Calculated properties

Q: What does r²SCAN+rVV10 give for a (331)-oriented RuYb₂H₆ surface [Fm3̄m]?
A: The γ_surf is 1.09 J/m².

Q: What does rev-vdW-DF2 give for PbGe₃Se₄ [Pm]?
A: The formation enthalpy is -0.30 eV/atom.

Q: What does GGA-PBE give for a (112)-oriented Au₂SrGe₂ surface [I4/mmm]?
A: The γ_surf is 0.60 J/m².

Q: What does r²SCAN+rVV10 give for a (0001)-oriented β-GaS surface [P6₃/mmc]?
A: The semilocal ionisation potential IP = E_vac − EV is 5.85 eV and the semilocal electron affinity χ = E_vac − EC is 4.01 eV.
When GaS (P63/mmc) is measured, the ionisation energy is 6.5 eV (ultraviolet photoemission in ultrahigh vacuum).

Task: estimate the r²SCAN+U result for a neutral O vacancy in CrO3 [Ama2].
Answer: change in total cell magnetization due to one vacancy 2 μ_B

Q: What does r²SCAN give for MgCs₃H₅ [I4/mcm]?
A: The V/N is 24.6 Å³ per atom.
In the lab, it shows a volume of 24.90 Å³/atom (diffraction).

Q: What does r²SCAN+rVV10 give for Pd₂B [Pnnm]?
A: The formation enthalpy is -0.27 eV/atom.

Q: What does HSE give for Li₂SeO₄ [Fddd]?
A: The calculated band-gap energy is 5.94 eV.

Task: estimate the r²SCAN+rVV10 result for CsSbO₃ [R3̄].
Answer: ρ 5.43 g/cm^3, formation energy ΔEcp relative to the most competing phases 0 meV per atom and cohesive energy (E_coh) 4.19 eV/atom

Task: estimate the r²SCAN result for a (101̄2)-oriented W₂CO₂ surface [P6̄m2].
Answer: γ_surf 2.91 J/m²

Q: What does HSE give for BiRbO₂ [C2/c]?
A: The calculated direct band gap is 3.05 eV.

Task: estimate the HSE06+D3 result for Bi₂LiKO₆ [R3].
Answer: V/N 12.9 Å³ per atom

Q: What does r²SCAN give for Al₃Co₂CaSi₄ [P3̄m1]?
A: The net magnetization is 0.00 μB per atom.

Task: estimate the r²SCAN result for ThY₂Na₃ [P3̄m1].
Answer: ρ 3.85 g/cm^3 and cohesive energy (E_coh) 2.82 eV/atom

Q: What does GGA-PBE give for Pb₃Y₃Ca₂ [P6₃/mcm]?
A: The maximum magnetic moment on an individual atom is 0.05 μ_B, the μ_0M_s is 0.03 T, the absolute value of the spin polarization at EF is 37 % and the energy of the lowest non-ferromagnetic order relative to the ferromagnetic state is 4.1 meV per magnetic atom.

Task: estimate the r²SCAN result for TiNbSi3Sb [Cmcm].
Answer: formation enthalpy -0.50 eV/atom

Task: estimate the GGA-PBE result for a surface with HO–Si(O)(O)–S–Si–SH dimers under +0.5% strain.
Answer: combined strain and steric hindrance energy 1.36 eV per dimer and ionization energy (IE) 5.17 eV

Q: What does r²SCAN give for TbNi4Sn [F-43m] (remark: 4f moments left out)?
A: The net magnetization is 0.00 μB per atom.

Q: What does VASP (PBEsol, Makov-Payne) give for complex of tin and an adjacent fourfold-coordinated vacancy in HfO₂ with Δμ(O) set to −3 eV?
A: The thermal trap depth of the first electron is 2.02 eV, the ionic relaxation energy for the first excess electron is 1.39 eV and the vertical excitation energy of the first trapped electron to the conduction band edge is 3.41 eV.

Q: What does r²SCAN+rVV10 give for Cs2PbI2Cl2 [I4/mmm]?
A: The net magnetization is 0.00 μB per atom.

Task: estimate the r²SCAN result for GaPd₂La [Pnma].
Answer: net magnetization 0.00 μB per atom

Q: What does DD-RSH-CAM with spin-orbit coupling give for PbCd(BO3)2 [R-3]?
A: The calculated band-gap energy is 4.49 eV.

Q: What does HSE (33% exact exchange) with PBEsol spin-orbit shift give for GaSb:Zn (20% GaAs, [Zn] = 10^19.7 cm⁻³, growth temperature 700 °C, anion share 0.42)?
A: The acceptor energy level is 0.0132 eV.

Task: estimate the HSE result for Lu9Sc3Ga20O48 [R32].
Answer: calculated direct band gap 5.27 eV